Computed values

r2SCAN run on K3HgF6 (space group P21/c) finished: sizes of spin moments (with spin-orbit coupling, Hg) = 0.34 μB, net spin moment (with spin-orbit coupling) = 0.97 μB per formula unit
r2SCAN run on CaMg5Pd2 (space group Immm) finished: electrons per atom (filled shells, Pd 4d) = 9.7, band centre from the Fermi level (filled shells, Pd 4d) = -3.25 eV
r2SCAN run on Ca4ReN5 (space group I4) finished: electron density of states mass = 10 m_e, effective density of conduction states at 300 K = 8.3e+20 per cm³, distance to the next conduction band = 0.59 eV, hole mass = 4.5 m_e, hole density of states mass = 9.0 m_e, effective density of valence states at 300 K = 6.8e+20 per cm³
r2SCAN run on MgSi16O32 (space group P2/m) finished: hole mass (at 2° from c) = 19 m_e, hole mass (at 2° from the normal to the bc plane) = 22 m_e, hole mass (along b) = 30 m_e
r2SCAN run on LaAg4Zn (space group F-43m) finished: field gradient Vzz (La) = 0.00 ×10²¹ V/m², field gradient Vzz (Ag) = -9.56 ×10²¹ V/m², field gradient's asymmetry (Ag) = 0.00, field gradient Vzz (Zn) = 0.00 ×10²¹ V/m²
r2SCAN run on SrCu3Si2 (space group C2/m) finished: volume = 16.7 Å³ per atom
r2SCAN run on Y4Rh5In (space group P4/mmm) finished: electrons per atom (filled shells, Y 4d) = 2.0, band centre from the Fermi level (filled shells, Y 4d) = -2.57 eV, electrons per atom (filled shells, Rh 4d) = 8.4, band centre from the Fermi level (filled shells, Rh 4d) = -2.45 eV, electrons per atom (filled shells, In 5s) = 1.0, band centre from the Fermi level (filled shells, In 5s) = -6.56 eV
r2SCAN run on HfCoGa2 (space group I4mm) finished: permittivity at 633 nm (ε1) = 10, permittivity at 633 nm (ε2) = 23
r2SCAN+rVV10 run on TlAuI2Cl2 (space group C2/c) finished: mean Bader basin volume (Tl) = 31.9 Å³, mean Bader basin volume (Au) = 21.5 Å³, mean Bader basin volume (I) = 40.6 Å³, mean Bader basin volume (Cl) = 29.6 Å³
r2SCAN run on ordered Ga0.25Al1.75O3 (space group R-3) finished: bulk modulus = 254 GPa
r2SCAN run on Y2Cu3Ga (space group Fmmm) finished: density = 6.41 g/cm³
r2SCAN run on SrAg6F8 (space group R-3) finished: bulk modulus = 61 GPa
r2SCAN run on Y3Mg3PtAl2 (space group P-62m) finished: bulk modulus = 68 GPa
r2SCAN run on VFeRh4Zn2 (space group P4/mmm) finished: field gradient Vzz (Rh) = 2.98 ×10²¹ V/m², field gradient's asymmetry (Rh) = 0.97
r2SCAN run on Ho3SbO3 (space group C2/m) finished: mean Bader basin volume (Ho) = 14.8 Å³, mean Bader basin volume (Sb) = 38.5 Å³, mean Bader basin volume (O) = 14.6 Å³
r2SCAN+rVV10 shifted to the HSE06 gap run on lutetium sesquitelluride (space group Fddd) finished: calculated onset above band gap = 1.02 eV, onset of direct absorption at 10 per μm = 2.47 eV, direct absorption at 589 nm = 0.96 per μm, efficiency of an ideal solar cell 0.5 μm thick by direct absorption = 10.1 %
r2SCAN run on MoCo2Ir (space group Amm2) (remark: metallic, and in good metals electrons carry most of the heat) finished: bulk over shear modulus = 1.87, longitudinal sound speed = 5.81 km/s, transverse sound speed = 3.25 km/s, mean sound speed = 3.61 km/s, Debye temperature = 461 K, minimum lattice thermal conductivity = 1.3 W/(m K)
r2SCAN+U run on Na2Cr(CO3)(PO4) (space group P2_1/m) finished: mean spins with what they induce (Cr) = 3 μB
r2SCAN+U run on MgFe4(PO4)4 (space group Pm) finished: Curie temperature = 66 K, mean field temperature = 122 K, Curie Weiss temperature = -143 K, magnon bandwidth = 18 meV, spin wave stiffness = 194 meV Å², exchange stiffness = 0.54 pJ/m
HSE06 run on SrScSi4N7 (space group P63mc) finished: calculated least direct gap = 4.47 eV, calculated band gap with spin-orbit coupling = 4.34 eV
r2SCAN run on BaMgGe2 (space group Pnma) finished: field gradient Vzz (Ba) = 4.66 ×10²¹ V/m², field gradient's asymmetry (Ba) = 0.60, quadrupole coupling size (Ba) = 26.6 MHz, highest NQR line (Ba) = 14.1 MHz, field gradient Vzz (Mg) = -0.93 ×10²¹ V/m², field gradient's asymmetry (Mg) = 0.45
r2SCAN+rVV10 shifted to the HSE06 gap run on Na3RuBr7 (space group Cm) finished: refractive index at long wavelengths = 2.00, electronic permittivity = 4.00, refractive index at 589 nm = 2.24, birefringence at long wavelengths = 0.114, birefringence at 589 nm = 0.198, onset of direct absorption at 1 per μm = 1.72 eV
r2SCAN run on La6HfO12 (space group R-3) finished: states at Fermi level with spin-orbit coupling = 0.48 per eV per atom, cohesive energy with spin-orbit coupling = 6.79 eV/atom
r2SCAN+rVV10 run on C10H6O4 (space group P2_1/c) finished: volume = 9.5 Å³ per atom; vs lab value: volume = 10.03 Å³/atom (120 K, diffraction)
r2SCAN shifted to the HSE06 gap run on ScRhZn4 (space group F-43m) finished: refractive index at long wavelengths = 5.02, electronic permittivity = 25.2, refractive index at 589 nm = 5.98, onset of direct absorption at 1 per μm = 0.91 eV, calculated onset above band gap = 0.36 eV, onset of direct absorption at 10 per μm = 1.23 eV
r2SCAN+rVV10 run on RbMnBi (space group P4/nmm) finished: bulk over shear modulus = 1.77, longitudinal sound speed = 2.61 km/s, transverse sound speed = 1.48 km/s, mean sound speed = 1.65 km/s, Debye temperature = 153 K, minimum lattice thermal conductivity = 0.30 W/(m K)
r2SCAN+SOC run on Fe2Ge (space group Pnma) finished: spin magnetisation = 1.51 T
r2SCAN+rVV10 shifted to the HSE06 gap run on C6H3N5 (space group P2_1/c) finished: refractive index at 589 nm (perpendicular to the ab plane) = 1.62, refractive index at 589 nm (along b) = 1.93, refractive index at 589 nm (along a) = 2.21
r2SCAN+U run on triclinic NaTiSi2O6 finished: elastic constant (C45) = -0.9 GPa, elastic constant (C46) = 4.1 GPa, elastic constant (C56) = -0.4 GPa
r2SCAN+U run on InCrWO6 (space group P-31c) finished: electron effective mass = 1.20 electron masses
r2SCAN run on MgZr3Mn2 (space group P4/mmm) finished: mean Bader basin volume (Mg) = 10.1 Å³, mean Bader basin volume (Zr) = 23.8 Å³, mean Bader basin volume (Mn) = 20.4 Å³
r2SCAN+rVV10 run on Rb2OsCl4F2 (space group I4/mmm) finished: largest spin moment within a sphere = 0.95 μB